Crystal & Symmetry & Case & Functional & Calculated smallest direct gap [eV] & observed \\
\hline
trigonal In$_{2}$AlSb$_{3}$ & P3m1 & - & revPBE+D3(BJ) & 0.276 & - \\
orthorhombic W$_{3}$MoTe$_{8}$ & Pmm2 & - & hybrid DFT (HSE06) & 1.195 & - \\
monoclinic GeTiO$_{4}$ & P2$_{1}$ & - & DFT (PBE) & 4.440 & - \\
trigonal Hf$_{3}$ZrS$_{4}$Se$_{4}$ & P3m1 & +2.4% biaxial strain in (0001), no Poisson relaxation & HSE06@PBE & 1.646 & - \\
cubic Li$_{3}$OBr & Pm$\bar{3}$m & keeping the Li$_{3}$OCl lattice & WC & 4.404 & - \\
Ti$_{2}$SSe$_{3}$ & - & 2D sheet, keeping the Sn$_{2}$SSe$_{3}$ lattice & hybrid DFT (HSE06) & 1.508 & - \\
orthorhombic ZrSiO$_{4}$ & Cmmm & pressure: 6 GPa & PW91 & 1.438 & - \\
tetragonal Zn$_{4}$HfSiO$_{8}$ & I$\bar{4}$ & - & DFT (PBE) & 2.623 & - \\
cubic K$_{2}$CuSbCl$_{6}$ & Fm$\bar{3}$m & keeping the K$_{2}$CuSbBr$_{6}$ lattice & HSE03 & 2.675 & - \\
monoclinic Pb$_{4}$S$_{2}$SeTe & Pm & under biaxial strain of +1.5% in the (100) plane & DFT (PBE) & 0.575 & - \\
monoclinic Sn$_{4}$S$_{7}$Se & Pm & [100] axis strained uniaxially by +1.5% & r2SCAN+rVV10 & 1.193 & - \\
Sr3V2O8 & R-3m & -1.2% uniaxial strain along [0001] & DFT (r2SCAN) & 4.262 & unstrained Sr3V2O8 (R-3m): optical gap 3.75 eV (powder, diffuse reflectance edge) \\